{"compound": "CaCdI4", "space_group": "P2/m", "method": "PBE+D3", "effective mass of electrons [mₑ]": 0.60}
{"compound": "KMgSb", "space_group": "P4/nmm", "system": "(100) surface plane, thickness t = 4.8 Å", "method": "vdW-DF-cx", "electron affinity [eV]": 1.36}
{"compound": "InGa2N3", "space_group": "P3m1", "system": "Al substituting for Ga (site 2 of 4), 1 in 12", "method": "DFT-PBEsol", "remark": "doubtful", "energy of substitution [eV]": -1.66}
{"compound": "In3GaN4", "space_group": "R3m", "system": "(11-20) surface plane, thickness t = 8.6 Å", "method": "DFT-r2SCAN", "electron affinity [eV]": 4.66}
{"compound": "GaAl3O6", "space_group": "R3", "method": "PBE+D3(BJ)", "calculated maximum bandgap in the neighbourhood of the Fermi energy [eV]": 4.486, "calculated HOMO-LUMO gap [eV]": 4.486, "expt.": "GaAl3O6 (alloy, R-3c): band gap = 7.88 eV (film, XPS energy-loss onset)"}
{"compound": "LiSr4Mg", "space_group": "I422", "system": "lithium-site copper, substitution level 1/4", "method": "DFT-PBEsol", "mean density of states in a window of roughly ±0.4 eV centred on EF [states/eV per atom]": 1.091}
{"compound": "ThGa", "space_group": "Pnma", "system": "neutral interstitial nitrogen atom, cell size N_atoms = 32", "method": "DFT-r2SCAN", "largest displacement of a host atom [Å]": 0.182}
{"compound": "YCu", "space_group": "Pm-3m", "system": "(110) surface, 7.3 Å film", "method": "DFT-PBEsol", "mean nearest-neighbour (NN) spacing [Å]": 2.880, "slab thickness between the outermost nuclei [Å]": 4.861, "shortest interatomic distance [Å]": 2.789}
{"compound": "α-Si3N4", "system": "nitrogen-site sulfur (site 4 of 4), substitution level 1/16", "method": "DFT-PBEsol", "energy of substitution [eV]": 4.56}
{"compound": "LaMnSi2", "space_group": "Cmcm", "method": "DFT-PBEsol", "total magnetic moment per atom [μB/atom]": 0.46, "expt.": "net moment = 0.45 μB/atom (extrapolated to infinite field, at 4.2 K, by magnetic measurements, on a polycrystal)"}
{"compound": "InAl2P2As", "space_group": "P3m1", "system": "(11-20) surface plane, thickness t = 10.0 Å", "method": "PBE0@PBE", "calculated minimum direct energy gap [eV]": 2.540}
{"compound": "wurtzite AlN", "space_group": "P63mc", "system": "neutral Al-on-N antisite, 36-atom cell, Al-rich", "method": "PBE+D3", "remark": "doubtful: it includes the strain energy of another functional's geometry", "ΔEf [eV]": 8.43}
{"compound": "HfZr2Ti3N6", "space_group": "P1", "system": "neutral vacant titanium site (site 1 of 3), relative to the pure elements, supercell of 36 atoms", "method": "DFT-PBEsol", "ΔEf [eV]": 3.27}
{"compound": "Zn5S2Se2Te", "space_group": "I-4m2", "method": "DFT-PBE", "remark": "without LO-TO splitting", "ω_max(Γ) [cm^-1]": 290}
{"compound": "In2Si25C27", "space_group": "R3m", "system": "distant dopant pair", "method": "DFT-PBEsol", "closest separation of the In atom pair [Å]": 5.400}
{"compound": "MgPbO2", "space_group": "P4mm", "method": "MACE-MPA-0 (machine-learned potential)", "remark": "doubtful: it includes the strain energy of another functional's geometry", "formation energy per atom [eV atom⁻¹]": -1.80}
{"compound": "Cd2HgZn2S5", "space_group": "R3m", "method": "DFT-PBE", "lattice parameter along the a axis [Å]": 4.054, "c [Å]": 50.22, "crystallographic density Dx [g/cm^3]": 4.993, "mean nearest-neighbour (NN) spacing [Å]": 2.455, "shortest interatomic distance [Å]": 2.347}
{"compound": "SnS2", "space_group": "Fd-3m", "system": "(001) surface plane, thickness t = 5.2 Å", "method": "DFT-PBEsol", "surface energy [J/m2]": 0.38}
{"compound": "HfN", "space_group": "P63/mmc", "system": "(10-10) surface plane, thickness t = 5.4 Å", "method": "SevenNet-0 (machine-learned potential)", "surface energy [J/m2]": 1.85}
{"compound": "BiInS3", "space_group": "P21/m", "system": "(010) surface plane, thickness t = 5.8 Å", "method": "HSE06@PBE", "E_vac − E_VBM [eV]": 5.95}
{"compound": "BiSbSe2Te", "space_group": "R-3m", "method": "PBE+D3(BJ)", "volume per atom [Å3/atom]": 28.9}
{"compound": "In2Ga2Sb3P", "space_group": "R3m", "method": "DFT-PBE", "B0 [GPa]": 44}
{"compound": "L21 LuAu2In", "system": "indium-site silver, substitution level 1/8", "method": "DFT-PBE", "mean density of states in a window of roughly ±0.4 eV centred on EF [states/eV per atom]": 0.400}
{"compound": "ThCd2", "system": "(11-20) film, about 8 Å thick", "method": "DFT-PBEsol", "vacuum work function [eV]": 4.03}